Computed values

r2SCAN gives L12 Pt3Ag a V/N of 15.6 Å³/atom. In experiments on Pt3Ag (Pm-3m), the volume is 14.83 Å³/atom (diffraction).
PBEsol gives indium(III) phosphide (at 4 GPa) a V/N of 24.0 Å³/atom. When InP (F-43m) at ambient pressure is measured, the volume is 25.03 Å³/atom (diffraction).
PBE gives α-NiS (P63/mmc) a V/N of 13.4 Å³/atom. Experimentally, it has a volume of 13.71 Å³/atom (300 K, diffraction).
r2SCAN gives rock-salt calcium selenide (at 1.5 GPa) a V/N of 25.5 Å³/atom.
PET-OMAD-S (machine-learned potential) gives rock-salt zirconium monocarbide (+2.25% biaxial strain in the (001) plane) a V/N of 13.2 Å³/atom. When unstrained ZrC (Fm-3m) is measured, the volume is 12.98 Å³/atom (298 K, diffraction).
PBEsol gives half-Heusler HfPtGe (F-43m, no. 216) (+1.6% uniaxial strain along [001]) a V/N of 19.1 Å³/atom.
PET-OMAD-S (machine-learned potential) gives gallium antimonide (at 1 GPa) a V/N of 28.0 Å³/atom.
PBEsol predicts that gallium(III) arsenide has a V/N of 22.7 Å³/atom. Experiment gives it a volume of 22.59 Å³/atom (diffraction).
PBEsol predicts that NaTlO2 (R-3m, no. 166) has a V/N of 13.4 Å³/atom.
r2SCAN predicts that Ir2RhPt (P4mm, no. 99) has a V/N of 14.4 Å³/atom.
PBEsol gives CaZn2As2 (P-3m1, no. 164) a V/N of 20.3 Å³/atom. As measured, it has a volume of 21.03 Å³/atom (diffraction).
LAK predicts that KF (Fm-3m) has a V/N of 18.4 Å³/atom. Experimentally, it has a volume of 19.11 Å³/atom (diffraction).
PBEsol gives AlB2N2P (P3m1, no. 156) a V/N of 9.5 Å³/atom.
PBE predicts that zinc-blende ZnSe (F-43m) has a V/N of 23.5 Å³/atom. Measurements on it find a volume of 22.76 Å³/atom (diffraction).
GFN1-xTB (tight binding) predicts that GaAlP2 (P3m1) (+2% biaxial strain in the (0001) plane) has a V/N of 22.6 Å³/atom.
LDA predicts that anatase-type stannic oxide (I41/amd, no. 141) has a V/N of 13.3 Å³/atom. As measured, SnO2 (P42/mnm) has a volume of 11.91 Å³/atom (diffraction).
LDA gives rutile iridium dioxide a V/N of 10.3 Å³/atom. Experiment gives it a volume of 10.68 Å³/atom (diffraction).
AM05 gives indium (I4/mmm, no. 139) (+0.5% biaxial strain in the (001) plane) a V/N of 26.1 Å³/atom. Experimentally, unstrained In (I4/mmm) has a volume of 25.49 Å³/atom (diffraction).
PBEsol gives ordered Ba0.75Sr0.25Te (Pm-3m, no. 221) a V/N of 40.6 Å³/atom.
PBEsol gives NiCu3 (P4/mmm, no. 123) a V/N of 11.0 Å³/atom.
PET-OMAD-S (machine-learned potential) gives Zn3STe2 (I-4m2, no. 119) a V/N of 24.9 Å³/atom.
PBEsol predicts that CaAl2Si2-type BaMg2As2 has a V/N of 26.5 Å³/atom.
LDA gives tetragonal zirconium oxide (+2% uniaxial strain along [110]) a V/N of 11.0 Å³/atom. Experimentally, unstrained ZrO2 (P42/nmc) has a volume of 11.13 Å³/atom (diffraction).
PET-OMAD-S (machine-learned potential) gives α-tantalum hemicarbide (at 9 GPa) a V/N of 13.1 Å³/atom. As measured, Ta2C (P-3m1) at ambient pressure has a volume of 13.77 Å³/atom (293 K, diffraction).
PBEsol predicts that TiSi2C3 (I-4m2, no. 119) has a V/N of 11.2 Å³/atom.
PET-OMAD-S (machine-learned potential) gives AlB2-type magnesium diboride a V/N of 9.5 Å³/atom. In experiments on it, the volume is 9.68 Å³/atom (diffraction).
LDA gives TaVC2 (P-6m2, no. 187) a V/N of 11.6 Å³/atom.
PBEsol predicts that breithauptite (nickel antimonide) (-1.5% uniaxial strain along [0001]) has a V/N of 16.7 Å³/atom. In experiments on unstrained NiSb (P63/mmc), the volume is 17.22 Å³/atom (diffraction).
MACE-MPA-0 (machine-learned potential) predicts that rock-salt ScSb (Fm-3m) (-0.5% biaxial strain in the (110) plane) has a V/N of 25.4 Å³/atom. In the lab, unstrained ScSb (Fm-3m) shows a volume of 25.14 Å³/atom (diffraction).
SevenNet-0 (machine-learned potential) gives rock-salt niobium(IV) carbide (Fm-3m, no. 225) (+1.5% uniaxial strain along [001]) a V/N of 11.5 Å³/atom. In the lab, unstrained NbC (Fm-3m) shows a volume of 11.16 Å³/atom (diffraction).
r2SCAN gives hcp elemental silver (P63/mmc, no. 194) (started as hcp) a V/N of 17.3 Å³/atom. Measurements on Ag (P63/mmc) find a volume of 17.81 Å³/atom (diffraction).
r2SCAN gives AlB2-type scandium diboride (-1.6% biaxial strain in the (10-10) plane) a V/N of 9.8 Å³/atom. Experiment gives unstrained ScB2 (P6/mmm) a volume of 10.08 Å³/atom (diffraction).